DFT results

Within HISS, CaNiSn (space group P4/nmm) is found to have a volume of 22.7 Å³ per atom. Within DD-r²SCANH, Ba₂GaNbO₆ (space group Fm-3m) is found to have a computed band gap of 5.55 eV. MgScCuSn (space group F-43m) (lattice parameters set to MgScPdSn values) was studied in GGA-PBEsol, where its computed band gap equals 0.00 eV. K₂Cd₂SSe₂ (space group C2/m) was studied in RS-DDH, where its computed smallest direct gap equals 2.842 eV. Within LDA, Ni₅SnSb (space group P4/mmm) (lattice parameters set to Pt₅SnSb values) is found to have a computed band gap of 0.00 eV. Within HSE06, R-phase BFO is found to have a computed band gap of 3.34 eV. Measurements on AuO2F6 (P-1) at ambient pressure find a volume of 13.06 Å³/atom (diffraction). Within r²SCAN+D3(BJ)-ATM, AuO₂F₆ (space group P-1) (at a pressure of 4 GPa) is found to have a volume of 11.5 Å³ per atom. Within SevenNet-0 (machine-learned potential), LaY₄Cd (space group P4/mmm) is found to have a shear modulus (Hill average) of 5.16 GPa, a Young's modulus (Hill average) of 14.83 GPa, an elastic constant C11 of 47.62 GPa, an elastic constant C12 of 39.64 GPa, an elastic constant C13 of 35.48 GPa and an elastic constant C33 of 41.88 GPa. Within GGA-PBEsol, Mg₂SSe (space group I-42d) is found to have a volume of 24.3 Å³ per atom. Within PET-OMat-S (machine-learned potential), Pr₂CuNi₃B₄ (space group C222) is found to have a lowest optical phonon at the zone centre (negative if imaginary) of 112.8 cm⁻¹. WZr3C4 (space group Amm2) was studied in PET-OMAD-S (machine-learned potential), where its lowest optical phonon at the zone centre (negative if imaginary) equals 95.75 cm⁻¹. CaYS₂ (space group P4/mmm) was studied in r²SCAN, where its elastic constant C13 equals 22.66 GPa, its elastic constant C33 equals 197.8 GPa, its elastic constant C44 equals 39.82 GPa, its Poisson's ratio (Hill average) equals 0.229, its longitudinal speed of sound in a polycrystal equals 6.431 km/s and its transverse speed of sound in a polycrystal equals 3.811 km/s.